Within AMSET without the carriers' screening of phonons (r²SCAN's bands fitted to HSE06's, with spin-orbit coupling), chalcopyrite magnesium silicon arsenide is found to have a POP share of the total electron scattering rate at 600 K (pure crystal) of 94 %, an AMSET n-type PF_best/PF_worst at 600 K and the optimal doping for the best axis of 1.4, an AMSET power factor at 600 K and optimal electron doping along the most favourable axis of 19.6 μW/(cm K²), an electrical conductivity at an electron concentration of 10¹⁹ cm⁻³ and 600 K (AMSET) of 128 S/cm and an electron mobility at n = 10¹⁹ cm⁻³ and 600 K (AMSET) of 80 cm² V⁻¹ s⁻¹.
tetragonal K2Pd4P3 (potassium palladium phosphide) (I-4m2, no. 119) was studied in r2SCAN meta-GGA, where its shear modulus G equals 25 GPa and its modulus of elasticity in tension equals 68 GPa.
In experiments on Cu2GaAlTe4 (alloy, I-42d), the band gap is 1.42 eV (nanostructure). Within HSE06 hybrid DFT, tetragonal Cu2GaAlTe4 (copper gallium aluminum telluride) (I-4, no. 82) is found to have a theoretical min. direct gap of 1.66 eV.
Within r2SCAN meta-GGA, the (001) surface of tetragonal Ta2GaSb3 (tantalum gallium antimonide) (P-4m2, no. 115) is found to have a surface energy σ of 0.99 J m-2.